First-principles data

Crystal & Symmetry & System & Method & Remark & Volume per atom [Å^3/atom] & measured \\
\hline
Cr3Cu2 & I4/mmm & at 4 GPa & r2SCAN & doubtful & 12.4 & - \\
ordered EuSe0.5Te0.5 & #59 & - & PBEsol & doubtful & 29.6 & - \\
WPtCu & #129 & +1% biaxial strain in the (110) plane & PBEsol & - & 14.1 & - \\
ZrIn3 & I4/mmm & - & PET-MAD-S 1.6 (machine-learned potential) & - & 22.1 & - \\
CdMg6S7 & #160 & - & PBEsol & - & 22.9 & - \\
Cs2KNaOI2 & #71 & - & MACE-MPA-0 (machine-learned potential) & - & 38.1 & - \\
IrCu3Al2 & #65 & - & vdW-DF3-opt2 & - & 13.0 & - \\
Zr2CoNi & #11 & at 4 GPa & PET-OMAD-S (machine-learned potential) & - & 15.5 & - \\
Ta5Ni & #10 & - & SG4 & - & 16.5 & - \\
B4Se4Cl3F & #38 & - & HSE06+D3 & - & 25.5 & - \\
ScTiIr & #189 & - & PBEsol & - & 17.6 & - \\
Ti2HfN3 & #71 & - & rev-vdW-DF2 & - & 10.3 & - \\
ordered Mg0.2Hg0.2Zn0.6S0.6Te0.4 & #8 & - & optPBE-vdW & - & 25.8 & - \\
PdAu4Sn & #12 & +0.75% biaxial strain in the (010) plane & HSE06 & - & 17.9 & - \\
Ca2CuZn6 & #164 & - & SOGGA & - & 17.3 & - \\
In4Co4BiSb3 & P-43m & - & r²SCAN-L & - & 20.1 & - \\
vanadium diselenide (VSe2) & #160 & at 2 GPa & HSE06+D3(BJ) & - & 18.1 & - \\
Hf3TaSe6Te2 & #10 & - & HSE06+D3(BJ) & - & 23.8 & - \\
calcium zirconate (CaZrO3) & #148 & - & MACE-MPA-0 (machine-learned potential) & - & 14.2 & CaZrO3 (Pm-3m): volume 12.99 Å³/atom (diffraction) \\
ordered BaZn1.5Cd0.5O3 & #5 & - & PBEsol+D3(BJ) & - & 13.5 & - \\
Ag2CuAl & #47 & - & PBEsol & - & 14.9 & - \\
Y2Cu2In & #71 & - & HISS & - & 21.4 & - \\
bromine monochloride (BrCl) & #63 & +1% biaxial strain in the (100) plane & r²SCAN+D3(BJ) & doubtful: it relaxed to a cell whose proportions differ from the given one's by over 8% & 29.3 & - \\
NaLi2Se2S7 & Imm2 & - & r2SCAN & - & 21.8 & - \\